Formula, Space group, System, Theory, Remark, Result, experimental value
AlTlPAs, #25, -, DFT (r2SCAN), -, calculated band gap 0.39 eV, -
Al₄IrNiLu₂, #38, superlattice period 1 + 1, vdW-DF-C09, -, density of states within about 0.4 eV of the Fermi level 0.495 states/eV per atom, -
HgNi₄Hf, #216, -, DFT (r2SCAN), -, volume 13.2 Å³/atom, -
Cd₂ZnV, #123, -, DFT (PBEsol), -, density of states within about 0.4 eV of the Fermi level 0.681 states/eV per atom, -
Sc2GeTe, R-3m, -, PET-OMat-S (machine-learned potential), -, shear modulus (Hill average) 37.54 GPa; Young's modulus (Hill average) 94.00 GPa; elastic constant C11 110.3 GPa; elastic constant C12 33.24 GPa; elastic constant C13 45.39 GPa; elastic constant C33 100.0 GPa, -
Ga₂Pt₂NiTi, #38, -, hybrid DFT (HSE06), -, calculated band gap 0.00 eV, -
SnCeO₄, #123, superlattice period 1 + 1, MS-PBEl, doubtful, hole mass (harmonic mean over directions) 1.435 m_e, -
Zr2Ti2Mn3Rh, P4mm, 2 + 2 superlattice, DFT (PBEsol), -, magnetic moment 0.15 μB/atom, -
Ni₃PdCo₂, #156, -, EAM (force field), -, shear modulus (Hill average) 64.01 GPa; Young's modulus (Hill average) 170.6 GPa; elastic constant C11 276.9 GPa; elastic constant C12 126.6 GPa; elastic constant C13 107.1 GPa; elastic constant C33 294.6 GPa, -
SbAs₅, #8, -, DFT (PBEsol), -, mean distance from As to its 2 nearest neighbours 2.564 Å, -
InSb₂Se, -, "two-dimensional crystal, bilayer, 180° twist, Sb on top of Se", DFT (LDA), -, density of states within about 0.2 eV of the Fermi level 0.417 states/eV per atom, -
W6SnPb, Pm-3, 1 + 1 superlattice, DFT (r2SCAN), doubtful: two programs disagree under PBEsol, extinction coefficient at 589 nm 3.127, -
Cr3Si-type triniobium aluminide, -, -, OFR2, -, density of states within about 0.4 eV of the Fermi level 1.268 states/eV per atom, -
KCs₅SbAs, #187, superlattice period 1 + 1, DFT (PBEsol), -, density of states within about 0.4 eV of the Fermi level 0.486 states/eV per atom, -
FeMnB, #125, superlattice period 2 + 2, DFT (PBEsol), -, density 7.896 g/cm³; mean distance to the nearest neighbour 2.098 Å; lattice constant a 4.990 Å; lattice constant c 8.214 Å; mean distance from Mn to its 15 nearest neighbours 2.441 Å; mean distance from Fe to its 15 nearest neighbours 2.447 Å, -
cubic calcium metasilicate perovskite, #221, -, hybrid DFT (HSE06), -, calculated band gap 5.90 eV, -
Al₂Co₂SiGe, #129, superlattice period 2 + 2, DFT (r2SCAN), doubtful: it includes the strain energy of another functional's geometry, formation energy -0.31 eV/atom, -
tetragonal yttrium niobate, #88, -, WC, doubtful: it includes the strain energy of another functional's geometry, formation energy -3.25 eV/atom, -
dizirconium silicide (Zr₂Si), #140, -, hybrid DFT (HSE06), -, volume 19.3 Å³/atom, volume 19.39 Å³/atom (diffraction)
AgGa2S3Br, Cm, -, DFT (PBEsol), -, formation energy -0.64 eV/atom, -
Ir2Co3Ni3, Pmm2, 1 + 1 superlattice, DFT (r2SCAN), -, magnetic moment 1.15 μB/atom, -
SnAlAu, #59, superlattice period 2 + 2, DFT (r2SCAN), -, volume 21.8 Å³/atom, -
Rh₅Mn, #65, -, MACE-MPA-0 (machine-learned potential), -, shear modulus (Hill average) 125.6 GPa; Young's modulus (Hill average) 320.0 GPa; Poisson's ratio (Hill average) 0.274; longitudinal speed of sound in a polycrystal 5.997 km/s; transverse speed of sound in a polycrystal 3.347 km/s; elastic Debye temperature 459.7 K, -
Al₃Hf₂, #43, -, hybrid DFT (HSE06), -, calculated band gap 0.00 eV, -